RPBE+D3 run on trigonal tellurium finished: cell volume per atom = 34 A^3/atom; vs observed: volume 33.77 Å³/atom (diffraction)
WC run on Co2CrSi Heusler alloy finished: density of states N(E) averaged over approximately EF ± 0.2 eV = 0.512 states/eV per atom, mean carrier speed at the Fermi energy = 2.038 10⁵ m/s, spin polarization P close to the Fermi level = 97.30 %, largest single-site spin moment (m_max) = 1.939 μB
PET-OMAD-S+D3(BJ) (machine-learned potential) run on indium(III) nitride (F-43m), ε_biax = -3% in the (001) plane (remark: without LO-TO splitting) finished: ω_max(Γ) = 507 cm^-1; vs observed: InN (F-43m): highest zone-centre phonon 457 cm⁻¹ (film, Raman scattering)
GGA-PBEsol run on Bi3SbTe6, two-dimensional crystal, ε_biax = +3% in plane finished: electron band mass = 0.08 m0
r²SCAN+SOC run on nickel(II) selenide (P42/mmc), under uniaxial strain of -1.5% in the [001] direction finished: mean carrier speed at the Fermi energy = 2.034 10⁵ m/s
r²SCAN run on WTiSi2 (Pmc21), +1.5% uniaxial strain along [010], other dimensions held finished: average nearest-neighbor distance ⟨dNN⟩ = 2.501 Å, smallest first-neighbour distance of tungsten = 2.547 Å, largest W–ligand distance in the first coordination shell = 2.617 Å
GGA-PBEsol run on Si3Ge2Sn (Imm2), under uniaxial strain of -2.4% in the [100] direction finished: a = 4.034 Å, b lattice parameter = 3.933 Å, unit-cell edge length c = 17.27 Å, ρ = 4.221 g cm⁻³, average nearest-neighbor distance ⟨dNN⟩ = 2.422 Å, smallest first-neighbour distance of silicon = 2.387 Å
GGA-PBE run on L10 NiPt (P4/mmm) finished: ωp ∥ c = 6.645 eV, c-axis resistivity scaling figure of merit (ρ0λ) = 5.023 10⁻¹⁶ Ω m²
vdW-DF-C09 run on Hf3Ge3N8 (R3) finished: electron band mass = 0.27 m0
LDA run on MoGeSi (Cmcm), ε_biax = -1% in the (010) plane finished: density of states N(E) averaged over approximately EF ± 0.2 eV = 0.161 states/eV per atom
GGA-PBE run on CoRuSi2Ge2 (R-3m) finished: cell volume per atom = 15 A^3/atom
GGA-PBEsol run on BaCaW2O8 (I-4), under an applied pressure of 5 GPa finished: cell volume per atom = 14 A^3/atom